When ordered Hg₀.₃₇₅Cd₀.₆₂₅S₀.₈₇₅Se₀.₁₂₅ (space group P3m1, trigonal) is calculated with r²SCAN, the calculated direct gap E_g,dir is 0.446 eV.
We ran r2SCAN+rVV10+SOC on C₄H₁₂F₄O₂Te₂Pb₂ (space group P-1, triclinic) (at a pressure of 4.5 GPa) and found that its calculated direct gap E_g,dir is 3.293 eV.
When CoAuO₂ (space group P6₃/mmc, hexagonal) (uniaxially strained by -0.75% along [0001]) is calculated with MS-PBEl, the calculated direct gap E_g,dir is 1.270 eV.
We ran HSE06 on ordered Cd₂Ge₀.₅Si₀.₅O₄ (space group P2/m, monoclinic) and found that its calculated direct gap E_g,dir is 2.432 eV and its orientationally averaged effective hole mass (harmonic average) is 2.106 m_0.
We ran revTPSS on CBr₄ (space group C2/c, monoclinic) (at a pressure of 8 GPa) and found that its calculated direct gap E_g,dir is 2.734 eV.
When Cd₅MgS₅Se (space group P3m1, trigonal) is calculated with rSCAN, the calculated direct gap E_g,dir is 1.323 eV.
We ran HSE06 on GaVO4 (space group Cmcm) (on the lattice of AlVO4) and found that its calculated direct gap E_g,dir is 4.991 eV.
When ordered PbSe₀.₇₅Te₀.₂₅ (space group P4mm, tetragonal) is calculated with evGW0@r2SCAN, the calculated direct gap E_g,dir is 0.625 eV.
We ran HSE06 on K2AgAsSeS3 (space group Cm) and found that its calculated direct gap E_g,dir is 1.996 eV and its 50th-percentile optical transition energy is 6.289 eV.
We ran DD-RSH-CAM on Cl (space group C2/m, monoclinic) and found that its calculated direct gap E_g,dir is 6.379 eV.
We ran rSCAN on ordered Mg₀.₅Zn₀.₅O (space group P3m1, trigonal) (uniaxially strained by -1.5% along [11-20]) and found that its calculated direct gap E_g,dir is 2.305 eV. Experimentally, Mg0.5Zn0.5O (alloy, P63mc) has a band gap of 4.5 eV (film).
We ran r²SCAN on MgSnH6 (space group R-3) and found that its calculated direct gap E_g,dir is 1.494 eV.
When ZnO (space group F-43m) is calculated with DD-RSH-CAM, the calculated direct gap E_g,dir is 3.214 eV and the 50th-percentile optical transition energy is 10.30 eV. In the lab, it shows a band gap of 3.27 eV (zinc blende).
We ran HSE06 on Cs₂PoI₆ (space group Fm-3m, cubic) ((110) biaxial strain, ε = +3%) and found that its calculated direct gap E_g,dir is 2.527 eV.
We ran mBJ on Al4PAsSb2 (space group Cm) (+1.5% uniaxial strain along [001]) and found that its calculated direct gap E_g,dir is 1.621 eV.
We ran PBEsol0 on SnRbCsF₆ (space group P312, trigonal) and found that its calculated direct gap E_g,dir is 8.448 eV.
When RbAuF6 (space group R-3) (+1% biaxial strain in the (0001) plane, other dimensions held) is calculated with MGGAC, the calculated direct gap E_g,dir is 3.230 eV.
We ran r2SCAN+rVV10 on ordered Sn₀.₅Ge₀.₅Se₀.₅Te₀.₅ (space group R3m, rhombohedral) and found that its calculated direct gap E_g,dir is 0.443 eV.
We ran B3LYP on ordered In₁.₅Al₀.₅O₃ (space group R3, rhombohedral) (at a pressure of 9 GPa) and found that its calculated direct gap E_g,dir is 4.146 eV.
We ran HSE06 on cubic perovskite TaAgO₃ (constrained to the KTaO₃ lattice) and found that its calculated direct gap E_g,dir is 3.651 eV, its orientationally averaged effective hole mass (harmonic average) is 1.540 m_0, its G_VRH is 101.4 GPa, its Young's modulus (Voigt–Reuss–Hill average) is 261.3 GPa, its c11 is 423.8 GPa and its c12 is 97.02 GPa.
We ran DD-RSH-CAM on bromoform (CHBr₃) (space group P6₃, hexagonal) (at a pressure of 3 GPa) and found that its calculated direct gap E_g,dir is 6.184 eV.
When ordered Ga₀.₆₂₅Al₀.₃₇₅Se₀.₈₇₅S₀.₁₂₅ (space group P3m1, trigonal) (at a pressure of 2 GPa) is calculated with DSH, the calculated direct gap E_g,dir is 2.204 eV.
We ran DD-PBE0 on MgSiO₃ (space group P2₁/c, monoclinic) ((100) biaxial strain, ε = +1%) and found that its calculated direct gap E_g,dir is 8.490 eV. Experimentally, unstrained MgSiO3 (enstatite, Pbca) has a band gap of 8.8 eV (300 K, normal-incidence specular reflectance).
We ran HSE06+D3 on C₄H₁₀Se (space group P1, triclinic) (+1.5% (010) biaxial strain, out-of-plane dimension fixed) and found that its calculated direct gap E_g,dir is 4.867 eV, its orientationally averaged effective hole mass (harmonic average) is 4.227 m_0, its strain energy is -0.032 meV/atom and its ⟨σ_∥⟩ (tension positive) is 0.310 GPa.
We ran sX-LDA on chalcopyrite CdSiAs₂ (uniaxially strained by +2% along [001]) and found that its calculated direct gap E_g,dir is 1.128 eV. In the lab, unstrained CdSiAs2 (chalcopyrite, I-42d) shows a band gap of 1.55 eV (298 K, direct).
When skippenite (Bi₂Se₂Te) (space group R-3m, rhombohedral) ((11-20) biaxial strain, ε = +4.5%) is calculated with HSE06+D3, the calculated direct gap E_g,dir is 1.426 eV, the orientationally averaged effective hole mass (harmonic average) is 0.549 m_0, the strain energy is 18.37 meV/atom and the ⟨σ_∥⟩ (tension positive) is 1.846 GPa. Experiment gives unstrained Bi2Se2Te (alloy, R-3m) a band gap of 0.25 eV (ARPES at 10-80 K).
When CH7P7S4 (space group Pc) is calculated with HSE06+D3(BJ), the calculated direct gap E_g,dir is 1.888 eV and the orientationally averaged effective hole mass (harmonic average) is 2.461 m_0.
We ran r²SCAN on a 2D sheet of ordered BiOCl₀.₅Br₀.₅ (strained +2% along both in-plane axes) and found that its calculated direct gap E_g,dir is 3.285 eV.
We ran M05-2X on Cu3NbTe4 (space group I-42m) (remark: doubtful) and found that its calculated direct gap E_g,dir is 3.335 eV.
We ran rMS-RPBEl on Cd8S5Se2Te (space group P3m1) (remark: doubtful: the gap is so narrow that the bands may be crossed or inverted) and found that its calculated direct gap E_g,dir is 0.097 eV.
When Sn₂Sr₃GeF₁₈ (space group R32, rhombohedral) is calculated with r²SCAN, the calculated direct gap E_g,dir is 6.502 eV.
When ordered Mg₁.₅Zn₀.₅PbS₂Se (space group P1, triclinic) ((001) biaxial strain, ε = +0.75%) is calculated with TPSSh, the calculated direct gap E_g,dir is 2.758 eV.